compound & space group & case & method & remark & result & measured \\
\hline
Heusler Co$_2$VGa & - & - & BLYP & - & spin moment of cobalt 0.94 Bohr magnetons; spin moment of vanadium 0.19 Bohr magnetons & - \\
erlichmanite (OsS$_2$) & - & - & SCAN & - & cell parameter a 5.616 angstrom & a = 5.62 Å (erlichmanite, approximate value) \\
Mg2Si & Fm-3m & - & LAK & - & C33 136 GPa; C44 55.1 GPa; C66 55.1 GPa & C44 46.4 GPa (sound velocities) \\
BaCoF$_4$ & Cmc2$_1$, no. 36 & - & revPBE & - & calculated E$_{gap}$ 0.89 eV & - \\
AlH3 & R-3c & - & DFT-PBEsol & - & mean atomic volume 8.0 Å³/atom & AlH3 (Pnnm): volume 9.52 Å³/atom (293 K, diffraction) \\
rock-salt AgCl & - & - & rVV10 & - & cell parameter a 5.592 angstrom & a = 5.558 Å (rock salt) \\
AuIn2 & Fm-3m & - & BLYP & - & cell parameter a 6.940 angstrom & a = 6.5 Å (C1 (fluorite or antifluorite type)) \\
Hg$_3$AsS$_4$Br & P6$_3$mc, no. 186 & geometry optimized with r2SCAN & an optimally tuned hybrid with spin-orbit coupling & - & calculated E$_{gap}$ 2.65 eV & band gap 2.43 eV (optical absorption) \\
pyrite-type RhSe2 & Pa-3 & - & vdW-DF3-opt2 & - & net magnetic moment μ 0.00 μB per atom & - \\
Ag$_6$Mo$_{10}$O$_{33}$ & P-1, no. 2 & - & DFT-PBE & it relaxed far from the starting structure; of the electrons alone, at long wavelengths & refractive index 2.22; optical birefringence 0.349 & - \\
SrCd$_2$Sb$_2$ & P-3m1, no. 164 & - & DFT-HSE06 & - & calculated E$_{gap}$ 0.59 eV & - \\
CaGa$_2$O$_4$ & Pna2$_1$, no. 33 & - & RPBE & - & mean atomic volume 14.1 Å³/atom & volume 12.69 Å³/atom (diffraction) \\
EuCdGeSe4 & Ama2 & on the r2SCAN+rVV10 structure & r²SCAN0 & - & calculated minimum vertical gap between the valence and conduction bands 2.54 eV & band gap 2.25 eV \\
CdCr$_2$Se$_4$ spinel & - & - & B3LYP & of the electrons alone, at long wavelengths & refractive index 2.99; optical birefringence 0.000 & refractive index 3.02 (spinel, 298 K) \\
Bi6Cu3S10I & Pnma & - & SCAN & - & cell parameter a 17.589 angstrom; b lattice parameter 3.993 angstrom; c-axis lattice parameter 27.388 angstrom & a = 17.476, b = 4.008, c = 27.391 Å (296 K, diffraction, on the paper's own axes) \\
normal spinel MgAl$_2$O$_4$ & - & - & AM05 & without LO-TO splitting & ω$_{max}$(Γ) 741 cm⁻¹ & highest zone-centre phonon 768 cm⁻¹ (cubic spinel, single crystal, confocal Raman) \\
tetragonal CsAuCl$_3$ perovskite & - & - & optB88-vdW & - & mean atomic volume 29.9 Å³/atom & volume 30.49 Å³/atom (diffraction) \\
L12 ScRh$_3$ & - & - & DFT-HSE06 & - & net magnetic moment μ 0.04 μB per atom & - \\
CuAs$_2$O$_4$ & P4$_2$/mbc, no. 135 & - & r²SCAN+rVV10, Reuss's bound, as under hydrostatic pressure & - & bulk elastic modulus 40 GPa & - \\
willemite (Zn$_2$SiO$_4$) & - & - & vdW-DF3-opt2 & - & cell parameter a 14.008 angstrom; c-axis lattice parameter 9.338 angstrom & a = 13.93, c = 9.31 Å (willemite) \\
palmierite-type Sr$_3$(PO$_4$)$_2$ & - & - & PET-MAD, Reuss's bound at 300 K, on a structure that the potential relaxed and DFT didn't & - & bulk elastic modulus 89 GPa & bulk modulus 89.5 GPa (powder, room-temperature synchrotron XRD in multianvil press to 20 GPa) \\
CeRu2Si2 & I4/mmm & - & DFT-r2SCAN & - & net magnetic moment μ 0.19 μB per atom & - \\
K2Mg(CO3)2 & R-3m & - & r²SCAN0 & - & calculated E$_{gap}$ 7.56 eV & - \\
CdSnP$_2$ chalcopyrite & - & geometry optimized at the r²SCAN+rVV10 level & G₀W₀@r²SCAN & - & calculated minimum vertical gap between the valence and conduction bands 1.22 eV & band gap 1.17 eV (chalcopyrite, 298 K, direct) \\
CeRh$_3$ & Pm-3m, no. 221 & - & vdW-DF-cx & - & mean atomic volume 16.1 Å³/atom & volume 16.28 Å³/atom (diffraction) \\
helvine (Be$_3$Mn$_4$Si$_3$O$_{12}$S) & - & - & BLYP & - & bulk elastic modulus 106 GPa & bulk modulus 111 GPa (helvite, single crystal, single-crystal compression) \\
tetradymite-type Sb2Te2Se & R-3m & - & DFT-r2SCAN & - & cell parameter a 4.223 angstrom; c-axis lattice parameter 31.346 angstrom & a = 4.188, c = 29.937 Å (302 K, diffraction) \\
A15 V$_3$Ge & Pm-3n, no. 223 & - & vdW-DF2 & - & cell parameter a 4.849 angstrom & a = 4.769 Å (beta-W type (A15), X-ray diffraction) \\
CeRhIn$_5$ & P4/mmm, no. 123 & - & BEEF-vdW & - & ΔH$_f$ -0.42 eV/atom & - \\
monoclinic La$_2$Ti$_2$O$_7$ & - & - & RPBE & of the electrons alone, at long wavelengths & refractive index 2.30; optical birefringence 0.141 & - \\
hcp Er & - & - & OFR2 & 4f moments left out & net magnetic moment μ 0.00 μB per atom & saturation moment per atom 9.1 μB (low-temperature saturation magnetization) \\
B1 MgS & - & - & revPBE+D3 & - & C33 178 GPa; C44 57.5 GPa; C66 57.5 GPa & - \\